Computed values

| formula | space group | system | theory | remark | result | experimental value |
|---|---|---|---|---|---|---|
| CCl3F3Si | C2/m | at 2 GPa | DFT (LDA) | - | volume 16.6 Å³ per atom | CCl3F3Si (C2/m) at ambient pressure: volume = 21.24 Å³/atom (diffraction) |
| monoclinic Au₃Pd₂La₂ | No. 12 | +1.5% biaxial strain in the (010) plane | DFT-PBEsol | - | volume 21.1 Å³ per atom | - |
| beta-acetonitrile (ethanenitrile) | - | +4.5% uniaxial strain along [010] | M06 | - | calculated smallest direct gap 9.179 eV | - |
| In5GaSb3As3 | Cm | - | MACE-MPA-0 (machine-learned potential) | - | formation energy -0.17 eV per atom | - |
| tetragonal Sb₄AlP₅ | No. 119 | - | PET-OMat-S (machine-learned potential) | - | lowest optical phonon at the zone centre (negative if imaginary) -61.12 cm⁻¹ | - |
| monoclinic ordered In₀.₄Ga₀.₆N | No. 8 | - | PET-OMat-S (machine-learned potential) | - | lowest optical phonon at the zone centre (negative if imaginary) 97.14 cm⁻¹ | - |
| tetragonal Ni₇Fe₆V | No. 123 | - | PET-OMat-S (machine-learned potential) | - | bulk modulus 173 GPa | - |
| monoclinic Mg₅CaSe₆ | No. 12 | - | DFT-r2SCAN | - | formation energy -1.59 eV per atom | - |
| monoclinic Ga₂Mn₂Y₂B | No. 12 | +1% biaxial strain in the (100) plane, other dimensions held | DFT-HSE06 | - | calculated band gap 0.00 eV | - |
| monoclinic In₂Ni₃Co | No. 8 | - | DFT-HSE06 | - | density of states within about 0.4 eV of the Fermi level 0.284 states/eV per atom; spin polarisation near the Fermi level -6.62 %; largest spin moment on one atom 1.882 μB | - |
| hexagonal Zr₅HfN₆ | No. 189 | on the lattice of HfZr5O6 | TM | - | density of states within about 0.4 eV of the Fermi level 0.464 states/eV per atom | - |
| rhombohedral COTe | No. 160 | +1% uniaxial strain along [11-20] | vdW-DF-cx | doubtful | electron effective mass 1.18 electron masses | - |
| monoclinic Mn₄CaBaSb₄ | No. 6 | on the lattice of BaCaMn4Bi4 | PBEsol+DMFT | - | largest lasting moment of a d shell in the paramagnet 3.693 μB; largest instantaneous moment of a d shell 3.811 μB | - |
| La4As2SbBi | P2/m | -1.2% uniaxial strain along [100] | DFT-r2SCAN | - | volume 32.6 Å³ per atom | - |
| triclinic V₉S₈ | No. 1 | - | DFT-r2SCAN | - | density of states within about 0.4 eV of the Fermi level 0.580 states/eV per atom | - |
| tetragonal AlMn₃Cr₂ | No. 123 | +1.5% biaxial strain in the (100) plane | MS2 | - | calculated band gap 0.00 eV | - |
| cubic In₆Sr₄O₁₂S | No. 217 | - | DFT-r2SCAN | - | shear modulus (Hill average) 12.47 GPa; Young's modulus (Hill average) 35.19 GPa; elastic constant C11 76.83 GPa; elastic constant C12 61.00 GPa; elastic constant C44 16.90 GPa | - |
| hexagonal PtPd₅ | No. 189 | - | PET-OMat-S (machine-learned potential) | - | bulk modulus 175 GPa | - |
| tetragonal PtLi₄O₄ | No. 87 | - | DFT-HSE06 | doubtful: it relaxed to a cell whose proportions differ from the given one's by over 8% | bulk modulus 68 GPa | - |
| tetragonal dicopper telluride (Cu₂Te) | No. 129 | - | vdW-DF3-opt2 | - | volume 17.1 Å³ per atom | - |
| orthorhombic CuAuPtSc | No. 47 | on the lattice of ScPtNiCu | WC | - | density of states within about 0.2 eV of the Fermi level 0.625 states/eV per atom; mean Fermi velocity 3.543 10⁵ m/s | - |
| monoclinic C₆H₈N₂O₄S | No. 11 | - | r2SCAN+D4 | - | formation energy -0.51 eV per atom | - |
| orthorhombic Co₂PuSi₂ | No. 69 | +2.25% uniaxial strain along [100] | MACE-MPA-0 (machine-learned potential) | - | energy relative to the unstrained cell 3.565 meV/atom; uniaxial stress, positive in tension 3.299 GPa | - |
| CTe2 | Pbcn | - | RS-DDH | - | calculated band gap 1.93 eV | - |